DFT results

Mg₂VTaN₄ (P2/m) | DFT (PBEsol) | mass per unit volume 7.150 g cm⁻³ | avg. NN distance r_NN 2.113 angstrom | cell length a 5.155 angstrom | lattice constant b 2.994 angstrom | length of lattice vector c 5.352 angstrom | conventional-cell β 108.9 deg
Cu2Sb-type MnAlGe (P4/nmm), +0.5% uniaxial strain along [100] | DFT (r2SCAN) | DOS near E_F (about ±0.2 eV) 0.331 states/eV per atom | spin polarisation in the vicinity of the Fermi level 45.76 % | largest local magnetic moment (spin contribution) 2.594 μ_B; vs experimental value: unstrained MnAlGe (P4/nmm): ordered moment 1.4 μB (powder, for Mn, neutron diffraction)
layered perovskite distrontium ruthenate | DFT (r2SCAN) | cell length a 3.855 angstrom | length of lattice vector c 12.84 angstrom | mass per unit volume 5.926 g cm⁻³ | avg. NN distance r_NN 2.119 angstrom; vs experimental value: a = 3.872, c = 12.735 Å (300 K, neutron powder diffraction), density 5.911 g/cm³ (K2NiF4 type)
Nb₄Mo₃Co₂ (P3̄m1) | DFT (r2SCAN) | mass per unit volume 9.083 g cm⁻³ | avg. NN distance r_NN 2.689 angstrom | cell length a 4.455 angstrom | length of lattice vector c 8.268 angstrom | average nearest-neighbor distance at the 8-coordinate Co site 2.723 angstrom